DFT results

compound & symmetry & system & theory & result & expt. \\
\hline
RbVNiAs2 & P4/nmm & - & DFT-r2SCAN & E_form -0.50 eV/atom & - \\
iridium(III) bromide & R-3 & - & r2SCAN+D4 & mean atomic volume 26.5 Å^3/atom & IrBr3 (C2/m): volume = 25.96 Å³/atom (diffraction) \\
Y2MgPd2 & P4/mbm & - & DFT-r2SCAN & net spin moment 0.00 μB per atom & - \\
Ba4Bi2Te & I-42d & spin polarization neglected & DFT-r2SCAN & mean atomic volume 42.9 Å^3/atom & - \\
KAg2F6 & P4/m & - & DFT-r2SCAN & E_form -1.70 eV/atom & - \\
Pb2AsO3Cl & R3 & - & HSE06+D3 & calculated E_gap 3.22 eV & - \\
K2PtSe2 & Immm & - & r2SCAN+rVV10 & E_form -1.06 eV/atom & - \\
Ge(AsO4)(OH)·H2O & P-1 & - & r2SCAN+rVV10 & calculated E_gap 4.10 eV & - \\